First-principles data

With PET-MAD-S 1.6 (machine-learned potential), we obtain for hexagonal K6CdTe4 (P6_3mc) a volume of 40 Å³ per atom.

As measured, unstrained CdTe (F-43m) has a volume of 34.01 Å³/atom (diffraction). Calculations on zinc-blende CdTe (F-43m) (-1.6% axial strain in the [001] direction) with PBE yield a volume of 36 Å³ per atom.

Experimentally, SrS (Fm-3m) at ambient pressure has a volume of 27.27 Å³/atom (diffraction). Calculations on rock-salt SrS (Fm-3m) (at 1.5 GPa) with PBEsol yield a volume of 26 Å³ per atom.

With EAM (force field), we obtain for monoclinic CoAu2Cu (C2/m) (+1% isotropic strain within the (100) plane) a volume of 15 Å³ per atom.

Calculations on Ba3HfTi2O9 (Pmm2) (-1.6% uniaxial strain along [010]) with r2SCAN yield a volume of 13 Å³ per atom.

Calculations on Zr2CN (R-3m) (+2% biaxial strain in the (0001) plane) with r2SCAN yield a volume of 13 Å³ per atom.

With r2SCAN, we obtain for monoclinic Al2B3N3P2 (Cm) a volume of 10 Å³ per atom.

Calculations on ScCu3In2O6 (C2/m) (+1% uniaxial strain along [010]) with SevenNet-l3i5 (machine-learned potential) yield a volume of 14 Å³ per atom.

Calculations on HfZr2TiO8 (C222) (+2% biaxial strain in the (001) plane) with r2SCAN yield a volume of 14 Å³ per atom.

Calculations on Hg2SeTe (P3m1) with LDA (remark: doubtful) yield a volume of 31 Å³ per atom.

With r2SCAN, we obtain for monoclinic W3Hf4MoSi8 (Pm) (remark: doubtful: it relaxed to a cell whose proportions differ from the given one's by over 8%) a volume of 15 Å³ per atom.

When unstrained HgTe (F-43m) is measured, the volume is 33.50 Å³/atom (diffraction). With PBE+D3, we obtain for cinnabar-type HgTe (+0.75% isotropic strain within the (0001) plane) a volume of 31 Å³ per atom.